Computed values

Crystal; Symmetry; System; Method; Remark; Result; experiment
orthorhombic lutetium cobalt carbide (LuCoC2); Amm2; (1 0 0)-oriented surface, a half layer of Lu termination above CoC2; r2SCAN; -; mean in-plane tensile surface stress 0.5 N/m; -
monoclinic HfO2; P21/c; Ca on Hf's site next to Sc on Hf's site; HSE06; "the host may rearrange around Ca_Hf–Sc_Hf(0); the host may rearrange around Ca_Hf–Sc_Hf(-1)"; "(−1/0) CTL above the VBM 0.92 eV; (−1/0) CTL below the CBM 4.77 eV"; -
tetragonal ZnBaAsF; P4/nmm; F-on-As antisite defect (F(As)), growth conditions most conducive to defect formation; r²SCAN with HSE06 band edges; further charges may be stable; "defect formation energy at the valence band maximum (q = +2) 1.22 eV; defect formation energy at the valence band maximum (q = +1) 1.86 eV; defect formation energy at the valence band maximum (q = 0) 2.21 eV"; -
orthorhombic Nb-Bi compound NbBi; Pmma; -; r²SCAN+rVV10; -; "d_interlayer (bulk) 7.79 angstrom; minimum interatomic separation between neighbouring layers 3.60 angstrom"; -
MoN; Pm-3m; (110) surface, ending in half a plane of Mo2N2 over MoN; r2SCAN; -; WF 4.09 eV; MoN (phase not stated): work function = 5.33 eV (capacitor top electrode material)
trigonal iron titanium sulfide (FeTi3S6); P-31c; (0001)-oriented surface, Ti termination above 3 S; r2SCAN; -; WF 2.71 eV; -
Mo2S3; P21/m; neutral Mo vacancy, site 2e at 0.31 0.25 0.51, Mo-rich; r2SCAN; -; defect formation enthalpy ΔH_f 1.37 eV; -
monoclinic zinc pyroarsenate; C2/c; native O interstitial (O(i)), growth conditions most conducive to defect formation; r²SCAN with HSE06 band edges; further charges may be stable; formation energy with the Fermi level at midgap 2.79 eV; -
zinc-blende InP; F-43m; Zn on In's site next to a vacancy of In; HSE06; Zn_In–v_In can rearrange into a lower defect; total magnetic moment in charge state -3 1 Bohr magnetons; -
Ca3Ga4Ge2; C2/m; (100) surface, ending in Ga over Ga and, on the other side, ending in Ca over Ge; r2SCAN; -; "average surface energy of the two slab faces 0.96 J m⁻²; average isotropic surface stress (positive = tensile) 0.1 N/m"; -
monoclinic C16H6O8Pb2; C2/m; missing O atom (v(O)), 8j, frac. coords. 0.12 0.13 0.33, atomic μ fixed by the host's decomposition phases; r²SCAN+rVV10 with HSE06 band edges; -; formation energy with the Fermi level at midgap 2.21 eV; -
rhombohedral gallium monosulfide; R-3m; missing Ga atom (v(Ga)); r²SCAN+rVV10 with HSE06 band edges; further charges may be stable; "(−1/0) CTL above the VBM 0.10 eV; (−1/0) CTL below the CBM 2.32 eV; (−3/−1) CTL above the VBM 2.06 eV; (−3/−1) CTL below the CBM 0.35 eV"; -
orthorhombic BiSrO2Br; Cmcm; Sr-on-Bi antisite defect (Sr(Bi)); r²SCAN with HSE06 band edges; further charges may be stable; "(−1/0) CTL above the VBM 1.08 eV; (−1/0) CTL below the CBM 3.18 eV"; -
orthorhombic Sr-Au-Al compound SrAu3Al2; Pnma; (1 0 1)-oriented surface, Sr termination above 2 Au; r2SCAN; -; surface energy σ 0.95 J m⁻²; -
monoclinic protactinium(V) chloride; C2/c; (0 0 1)-oriented surface, Cl termination above Cl and PaCl; r²SCAN+rVV10; -; "E − E_VBM of occupied surface states 0.17 eV; mean in-plane tensile surface stress 0.0 N/m"; -
monoclinic W2SeS3; Pm; Re incorporated on the W sublattice (Re(W)), 1b lattice site, (x, y, z) = (0.49, 0.5, 1.0), growth limit where this defect forms most easily; r²SCAN+rVV10 with HSE06 band edges; -; formation energy with the Fermi level at midgap 0.97 eV; -
hexagonal scandium manganese aluminum silicide (Sc3MnAl3Si2); P-62m; neutral missing Si atom (v(Si)), Si-rich; r2SCAN; -; defect formation enthalpy ΔH_f 2.34 eV; -
baddeleyite titanium(IV) oxide; -; Ga incorporated on the Ti sublattice (Ga(Ti)); r²SCAN with HSE06 band edges; -; emission bandwidth at 300 K for electron capture by a center of charge 0 0.55 eV; -
orthorhombic lanthanum hafnium vanadium nitride (La2HfVN5); Cmc21; (0 1 0)-oriented surface, N termination above N, from the bulk band edges; r2SCAN; -; conduction band minimum below the vacuum level 4.25 eV; -
SnGe3O8; Immm; (010) surface, ending in 2 O over SnGe3O4, from the bulk band edges; HSE06; -; VBM depth below vacuum 9.28 eV; -
orthorhombic nickel titanium oxide (NiTi2O5); Cmcm; (1 1 0)-oriented surface, 2 O termination above O; r²SCAN+U; -; surface energy σ 0.85 J m⁻²; -
tetragonal barium molybdenum oxide (Ba4Mo3O10); I4/mmm; (0 0 1)-oriented surface, O termination above Ba; r2SCAN; -; sphere-integrated magnetisation of the outermost molybdenum atoms 0.89 Bohr magnetons; -
monoclinic barium zinc oxide (Ba2ZnO3); C2/c; Ba–Zn exchange defect, charge: 0; r2SCAN; ends as another defect, in which an exchanged atom lies far from the site that it was given; defect formation energy E_form of a closely spaced antisite pair 3.14 eV; -
orthorhombic bismuth scandium sulfide (BiSc6S4); Cmcm; (1 3 0)-oriented surface, a half layer of Bi termination above Sc; r2SCAN; -; WF 3.10 eV; -
rhombohedral lanthanum manganese carbide (La11Mn3C18); R-3; (01-12)-oriented surface, LaC (out of La2C3) termination above LaC, C, LaC2 (out of La2C3) and C; r2SCAN; -; surface energy σ 1.43 J m⁻²; -
tetragonal K3O3N; I4cm; (3 1 0)-oriented surface, O termination above K, O and 2 N, from the bulk band edges; r2SCAN; -; VBM depth below vacuum 2.51 eV; -
alpha-magnesium orthogermanate; -; Ge-on-Mg antisite defect (Ge(Mg)), 4c (0.22, 0.25, 0.49); r²SCAN with HSE06 band edges; further charges may be stable; 300 K emission peak width (FWHM) for capture of a VBM hole by the 0 charge state 0.74 eV; -
MgO; Fm-3m; B on Mg's site next to interstitial H; r2SCAN; -; "metastable (+1/+2) CTL above the VBM 3.46 eV; metastable (0/+1) CTL above the VBM 1.47 eV"; -
V4MoFe; P4/mmm; (100) surface, ending in V2Fe over V2Mo; r2SCAN; -; WF 3.51 eV; -
BaP8; P-1; (010) surface, ending in P over BaP2, from the bulk band edges; HSE06; -; conduction band minimum below the vacuum level 3.31 eV; -
β-gallium sesquioxide; -; migration of the O vacancy, 2+ charge state; RPA+ on r²SCAN's orbitals; not checked against measurements; barrier height for a single migration step of 2.65 Å (second-shortest distance) 1.82 eV; -
tetragonal silver indium disulfide; -; -; r2SCAN; -; volume 24.6 Å³ per atom; volume = 24.16 Å³/atom (diffraction)